[r2SCAN+rVV10] CoFO3P in P6_3mc: energy of formation = -2.15 eV per atom
[r2SCAN+rVV10] BaCN2 in I4/mcm: net moment = 0.00 μB per atom
[DD-r2SCANH with spin-orbit coupling] IrTeBr in P3m1: excess of the least direct gap over the band gap by DD-r2SCANH = 0.45 eV
[r2SCAN+D4] CF3NSi in R3m: net moment = 0.00 μB per atom
[r2SCAN meta-GGA] AuGdNi4 in F-43m: shear modulus = 66.5 GPa, Young's modulus = 175 GPa
[HSE06 hybrid DFT] Cl4HgTl2 in P4/mmm: calculated band gap = 2.53 eV
[r2SCAN meta-GGA] Al2BaGe2 in I4/mmm: volume = 23.8 Å³ per atom [experiment: volume 23.56 Å³/atom (diffraction)]
[DFT (PBE)] YPd2Al3 in P6/mmm: energy of formation = -0.86 eV per atom
[r2SCAN+rVV10] AgCsKSb in Pnma: energy of formation = -0.49 eV per atom
[r2SCAN+U] MnO5S in Pnma: shear modulus = 62.2 GPa, Young's modulus = 153 GPa
[r2SCAN+U] MnO6Pa2 in Immm: energy above competing phases = -52 meV/atom
[r2SCAN meta-GGA] orthorhombic O3SrZr in Pnma: density = 5.43 g/cm³, cohesive energy = 6.79 eV/atom [experiment: density 5.48 g/cm³]